Simulation summary

orthorhombic VInO4, ε_biax = +3% in the (001) plane, all other strains zero
functional: DFT (PBEsol)
electron band mass: 1.94 m0

hafnium platinum nickel germanide Hf3Pt2NiGe3 (P3m1, No. 156)
functional: r2SCAN meta-GGA
electron band mass: 1.00 m0

Ca5P8 (C2/m), +1% biaxial strain in the (001) plane
functional: DSH
computed bandgap: 2.01 eV

Bi2Si3O9 (P6_3/m, No. 176), at 4 GPa
functional: r2SCAN meta-GGA
computed minimum direct band gap: 4.178 eV

Cu2Rb2STe (Amm2, No. 38), +3% [010] uniaxial strain, lateral dimensions fixed
functional: PBEsol+D3(BJ)
computed minimum direct band gap: 1.438 eV

silver indium tin antimonide Ag4InSn2Sb (I4/mmm, No. 139)
functional: rVV10
ΔEf: 0.14 eV per atom

Y3AsS3 (Cm, No. 8), fixed In3AsS3 cell
functional: DFT (PBEsol)
median ħω of optical transitions: 4.260 eV

intermetallic VZnGa (P6_3/mmc, No. 194), at 3 GPa
functional: PBEsol+SOC
density of electronic states g(E) within roughly 0.2 eV on either side of the Fermi level: 0.614 states/eV per atom
largest local spin magnetic moment μ_spin: 0.917 μ_B
largest magnitude of the atomic orbital moment μL: 0.012 μ_B

Ga6NPAs4 (Pm, No. 6)
functional: MACE-MPA-0 (machine-learned potential)
remark: without LO-TO splitting
highest phonon wavenumber at q = 0 (without LO–TO splitting): 457 1/cm

platinum nickel silicide Pt2NiSi3 (R3m, No. 160), ε_biax = -3% in the (11-20) plane, all other strains zero
functional: HSE06 hybrid DFT
computed bandgap: 0.00 eV

cobalt iron aluminum silicide Co8Fe4AlSi3 (Pm-3m, No. 221)
functional: r2SCAN-L
density of electronic states g(E) within roughly 0.4 eV on either side of the Fermi level: 0.662 states/eV per atom
spin polarization around the Fermi energy: -47.25 %
largest local spin magnetic moment μ_spin: 2.914 μ_B

intermetallic Fe7Ni (Pmmm, No. 47), (001) in-plane biaxial strain of -0.75%
functional: PBEsol+DMFT
largest persistent d-electron local moment in the paramagnet: 2.183 μ_B
largest instantaneous d-electron local moment: 2.551 μ_B

indium nickel aluminum germanide In3NiAl3Ge2 (P-62m, No. 189)
functional: MACE-MPA-0 (machine-learned potential)
bulk modulus B0: 61 GPa

intermetallic Ta3Ni (Pm-3n, No. 223)
functional: AM05
density of electronic states g(E) within roughly 0.2 eV on either side of the Fermi level: 0.968 states/eV per atom

monoclinic ScOF, (001) in-plane biaxial strain of +1%
functional: r2SCAN meta-GGA
electron band mass: 2.68 m0

Zn4Au2Sc8MgLi (P2/m, No. 10)
functional: DFT (PBEsol)
computed bandgap: 0.00 eV

titanium vanadium nitride Ti3V2N4 (C2/m, No. 12), at 8 GPa
functional: r2SCAN meta-GGA
V/N: 9.7 Å^3/atom

InSeS (P2_1/c, No. 14)
functional: r2SCAN meta-GGA
reciprocal of the direction-averaged inverse hole effective mass: 0.969 m0

Ba2IrCuGa4 (Amm2), on the lattice of Ba2IrCuAl4
functional: DFT (PBEsol)
density of electronic states g(E) within roughly 0.2 eV on either side of the Fermi level: 0.584 states/eV per atom

CClN (Imm2, No. 44)
functional: r2SCAN+D4
V/N: 21.8 Å^3/atom
experimental value: CClN (Pmmn): volume 21.63 Å³/atom (diffraction)

Nb2SSi (P6_3/mmc, No. 194)
functional: MS2
V/N: 16.1 Å^3/atom

PdInF6 (P-1), -1.2% uniaxial strain along [100]
functional: DFT (PBEsol)
remark: doubtful: the average over energy may be far from the value at the Fermi level itself, and can even change the other way
density of electronic states g(E) within roughly 0.2 eV on either side of the Fermi level: 0.590 states/eV per atom

cesium palladium mercury bromide Cs2PdHgBr6 (I4/mmm, No. 139), [100] axis strained uniaxially by -2%
functional: PET-OMat-S (machine-learned potential)
ΔE vs. the undeformed cell: 0.492 meV atom⁻¹
uniaxial tensile stress (negative in compression): -0.248 GPa

platinum nickel germanide Pt2NiGe3 (R3m, No. 160)
functional: r2SCAN meta-GGA
density of electronic states g(E) within roughly 0.2 eV on either side of the Fermi level: 0.531 states/eV per atom

magnesium titanium oxide MgTi2O4 (Cmcm, No. 63)
functional: DFT-LDA
computed bandgap: 0.00 eV

intermetallic MnRu2PtNi4 (P4/mmm, No. 123), fixed MnCo2PtNi4 cell
functional: vdW-DF-cx
density of electronic states g(E) within roughly 0.2 eV on either side of the Fermi level: 1.377 states/eV per atom
spin polarization around the Fermi energy: 13.93 %
largest local spin magnetic moment μ_spin: 2.043 μ_B

Mn5ZnGa4 (P4/mmm), +2.4% biaxial strain in the (001) plane, other dimensions held
functional: DFT (PBEsol)
mean nearest-neighbour distance: 2.626 Å
minimum first-shell distance around Zn: 2.637 Å
distance from zinc to the furthest atom in its first coordination sphere: 2.742 Å

Ti3Cu (Pm-3m), +0.5% biaxial strain in the (110) plane
functional: DFT-LDA
V/N: 14.6 Å^3/atom
experimental value: unstrained Ti3Cu (P4/mmm): volume 15.53 Å³/atom (diffraction)

Pb2KCuS2F2 (P-4m2)
functional: SevenNet-0 (machine-learned potential)
ΔEf: -0.99 eV per atom

indium yttrium sulfide InYS2 (Cmme, No. 67)
functional: HSE06 hybrid DFT
computed bandgap: 0.00 eV

In5AlGa2PAs7 (Pm)
functional: evGW@r2SCAN
computed minimum direct band gap: 0.803 eV

C (R-3m, No. 166), [0001] axis strained uniaxially by -0.5%
functional: GFN1-xTB (tight binding)
ΔE vs. the undeformed cell: 0.017 meV atom⁻¹
uniaxial tensile stress (negative in compression): -0.141 GPa